Crystal & Symmetry & System & experiment & Functional & Result \\
\hline
ilmenite-type NaMnCl3 & - & under biaxial strain of +3% in the (11-20) plane & unstrained NaMnCl3 (R-3): volume 23.36 Å³/atom (diffraction) & HSE06 hybrid DFT & mean atomic volume 25 A^3/atom \\
KCd2InTe2Se2 & Fmm2, orthorhombic & - & - & MS1 & calculated band-gap energy 1.0 eV \\
NiCu2Sn4 & C2/m & - & - & DFT-LDA & density of states within about 0.2 eV of the Fermi energy 0.356 states/eV per atom \\
VWMoRu & F-43m, cubic & - & - & DFT (PBEsol) & K_0 287 GPa \\
hexagonal delafossite YCuO2 & - & - & - & SevenNet-l3i5 (machine-learned potential) & ΔH_f -2.4 eV atom⁻¹ \\
Cd4HgSeTe4 & I-4m2, tetragonal & - & - & Stillinger-Weber (force field) & K_0 45 GPa \\
Ba2NF & R-3m, rhombohedral & 4 GPa & - & evGW0@r2SCAN & calculated band-gap energy 1.8 eV \\
ZrPdPt7 & Fmm2, orthorhombic & - & - & PBEsol+DMFT & largest long-lived d-shell local moment in the paramagnetic state 0.057 μ_B; maximum instantaneous local moment of a d shell 0.776 μ_B; quasiparticle mass enhancement 1.010 \\
VAu & P4/nmm, tetragonal & - & - & MACE-MPA-0 (machine-learned potential) & K_0 147 GPa \\
In3NAsSb & P3m1, trigonal & - & - & r2SCAN meta-GGA & ΔH_f 0.1 eV atom⁻¹ \\
NbRuPdCu & Pmmm, orthorhombic & - & - & HSEsol & density of states within about 0.2 eV of the Fermi energy 0.173 states/eV per atom; mean Fermi velocity ⟨v_F⟩ 5.584 10⁵ m/s \\
MgCdHf2O6 & Amm2 & - & - & r2SCAN+D3(BJ) & orientationally averaged effective hole mass (harmonic average) 0.867 m_e; ω_max(Γ) of the simulation cell 708.7 cm-1 \\